Computed values

## Ca4IrO6 in R-3c, strontium substituting for calcium (8-fold site), 1 in 16
DFT-r2SCAN results
substitution energy E_sub: 0.16 eV

## Ag2Al(100) in P4/nmm, 7.1 Å film
r2SCAN+SOC results
vacuum work function: 3.94 eV

## Pd2ZnIn2, thin (100)-oriented layer, about 10 Å thick (on the ordered crystal's own axes), with Mg for the outermost In
DFT-PBEsol results
density of electronic states g(E) within roughly 0.2 eV on either side of the Fermi level: 0.320 states/eV per atom

## VCo9Al2 in P4/mmm, neutral Al vacancy, 48-atom cell
optPBE-vdW results
remark: doubtful
density of electronic states g(E) within roughly 0.4 eV on either side of the Fermi level: 1.371 states/eV per atom
spin polarisation near the Fermi level: -62.35 %
total magnetic moment per cell: 39.98 μB
maximum spin magnetic moment on a single atom: 1.498 μB

## Ir2Cu2S5O in P1
DFT (LDA) results
remark: doubtful: it includes the strain energy of another functional's geometry
formation enthalpy: -0.46 eV/atom

## Ti8N4O in P-4m2
mTASK results
density of electronic states g(E) within roughly 0.4 eV on either side of the Fermi level: 0.526 states/eV per atom

## ilmenite-type MgGeO3
AM05 results
calculated max. energy gap near E_F: 4.023 eV
calculated E_LUMO − E_HOMO: 4.023 eV
measured: MgGeO3 (Pbca): optical gap = 5.68 eV (polycrystal, 295 K, diffuse reflectance)

## HfGeO4 in I41/a, Ru substituting for Hf, 1 in 4
AM05 results
total magnetic moment per cell: 2 μB
maximum spin magnetic moment on a single atom: 1.479 μB

## ZrRuSb in F-43m, (110) surface, 15.5 Å film
HISS results
remark: doubtful: it includes the strain energy of another functional's geometry
surface energy: 1.44 J m-2

## TaAu5 in P4/mmm, neutral gold-site vacancy (site 3 of 3), 24-atom cell, Au-rich
PET-OMat-S (machine-learned potential) results
energy of formation: 1.47 eV

## Mg2Cd3STe4(100) in Imm2, 6.7 Å film
SevenNet-0 (machine-learned potential) results
surface energy: 0.25 J m-2

## TaAs(10-10) in P63/mmc, 17.3 Å film
DFT-HSE06 results
vacuum work function: 4.44 eV

## CaMgLaAg in P4mm, cadmium substituting for magnesium, 1 in 8
DFT-PBEsol results
substitution energy E_sub: -0.50 eV

## TiMnFeAl(110) in F-43m, 4.1 Å film
DFT-PBEsol results
remark: doubtful
density of electronic states g(E) within roughly 0.2 eV on either side of the Fermi level: 0.776 states/eV per atom
spin polarisation near the Fermi level: -33.24 %
maximum spin magnetic moment on a single atom: 2.402 μB

## Fe2Ir3Zn(101) in P4/mmm, 10.4 Å film
DFT-HSE06 results
remark: doubtful
vacuum work function: 4.50 eV

## CrB-type ZrSi(100), 9.3 Å film
DFT-PBEsol results
surface energy: 2.56 J m-2

## CoAl6Si2 in P-62m, germanium substituting for silicon, 8.33% Ge
DFT-PBEsol results
density of electronic states g(E) within roughly 0.4 eV on either side of the Fermi level: 0.265 states/eV per atom

## Pt2B in P63/mmc
DFT-HSE06 results
density of electronic states g(E) within roughly 0.2 eV on either side of the Fermi level: 0.479 states/eV per atom

## TiZnBi in I4/mmm, (001) surface, 13.7 Å film
DFT-r2SCAN results
average nearest-neighbor distance: 2.800 angstrom
slab thickness between the outermost nuclei: 11.36 angstrom
shortest interatomic distance: 2.685 angstrom

## CuAgTlAlS4 in I-4
DFT-PBEsol results
formation enthalpy: -0.49 eV/atom

## KAs2 in C2/m, strontium substituting for potassium, 1 in 12
rev-vdW-DF2 results
remark: doubtful: it includes the strain energy of another functional's geometry
substitution energy E_sub: -0.17 eV

## Y3Sc2 in R-3m
rMS-RPBEl results
remark: doubtful: it includes the strain energy of another functional's geometry
formation enthalpy: 0.08 eV/atom

## Ir2Co in C2/m, manganese substituting for cobalt, 8.33% Mn
DFT-r2SCAN results
density of electronic states g(E) within roughly 0.4 eV on either side of the Fermi level: 1.003 states/eV per atom
spin polarisation near the Fermi level: -4.18 %
total magnetic moment per cell: 29.5 μB
maximum spin magnetic moment on a single atom: 3.456 μB

## Hf2Zr7 in P-62m
PET-OMat-S (machine-learned potential) results
formation enthalpy: 0.03 eV/atom